Simulation summary

titanium palladium phosphide TiPdP [Pnma] by r2SCAN -> signed spin polarisation of the current (majority +, minority −) 19 %, minimum plasma frequency over all directions 2.00 eV, ωp (maximum over directions) 2.29 eV, resistivity–mean free path product 27.8 10⁻¹⁶ Ω m², resistivity–mean free path product along the most favorable axis 25.4 10⁻¹⁶ Ω m², ρ × λ (worst-case axis) 33.8 10⁻¹⁶ Ω m²
CsHBrCl [Ima2] by HSE06 -> theoretical energy gap 5.86 eV
Cs3Sb2I9 [P-3m1] by r²SCAN+rVV10 -> V/N 45.1 Å³/atom; vs observed: volume = 46.04 Å³/atom (diffraction)
Hg2MoO4·H2O [C2/c] by r²SCAN+rVV10 -> mass per unit volume 6.48 g/cm3, E_compound − E_competing phases 41 meV/atom, cohesive energy (E_coh) 3.90 eV per atom